First-principles data

[PBEsol] Hf4C3N [Pm-3m]: density of states within about 0.2 eV of the Fermi level = 0.172 states/eV per atom
[PBEsol] Ni₆SiGe₂ [P-6], in the unit cell of Pd₆SiGe₂ (remark: doubtful): density of states within about 0.2 eV of the Fermi level = 0.403 states/eV per atom
[PBEsol] Ge3Sn3N8 [P-6] (remark: doubtful): volume = 14 Å³ per atom
[PBEsol] Ni₂PtMn [Cmmm] (remark: not the ground state): density of states within about 0.2 eV of the Fermi level = 0.906 states/eV per atom, mean Fermi velocity = 3.231 10⁵ m/s, spin polarisation near the Fermi level = -4.60 %, largest spin moment on one atom = 3.471 μB
[PBEsol] rock-salt ZnS [Fm-3m]: density = 5.111 g/cm³, mean distance to the nearest neighbour = 2.511 Å, lattice constant a = 5.022 Å, mean distance from the Zn site to its 6 nearest neighbours = 2.511 Å; vs observed: ZnS (wurtzite, P63mc): density = 4.03 g/cm³
[PBEsol] TiN [Fm-3m], on the lattice of ScN (remark: without LO-TO splitting): highest zone-center phonon = 331 cm⁻¹
[PBEsol] Na2Ni2CS [P4mm], -2% biaxial strain in the (001) plane: volume = 17 Å³ per atom
[PBE] AgYOS [I-4m2], 6 GPa: volume = 17 Å³ per atom
[HSE06@PBE] YTaO4 [P21], +1.6% biaxial strain in the (001) plane: calculated smallest direct gap = 5.106 eV; vs observed: unstrained YTaO4 (C2/c): band gap = 5.0 eV (transmittance)
[PBEsol] ZnSiN₂ [R-3m]: electron effective mass = 0.43 electron masses
[PBEsol] ordered NiSi₀.₇₅Ge₀.₂₅ [Pm], uniaxial strain ε = +2% along [100]: volume = 12 Å³ per atom
[LDA] GeBiGaS₄ [I-4m2], in the unit cell of GeBiSbS₄ (remark: doubtful): density of states within about 0.2 eV of the Fermi level = 0.111 states/eV per atom
[PBE] PdCs₂I₂F₄ [C2/m], uniaxial strain ε = -1% along [010] (remark: doubtful: the cell may not be fully relaxed): mean transverse strain = 0.316 %
[HSE06@PBE] AlGa₄YN₆ [Cm]: calculated band gap = 3.2 eV
[PET-MAD-S 1.6 (machine-learned potential)] ordered NbGe₀.₅Sn₀.₅ [P-6m2]: shear modulus (Hill average) = 57.64 GPa, Young's modulus (Hill average) = 152.6 GPa, Poisson's ratio (Hill average) = 0.323
[LDA] ScGe₂SbS₅ [P3m1]: formation energy = -0.8 eV per atom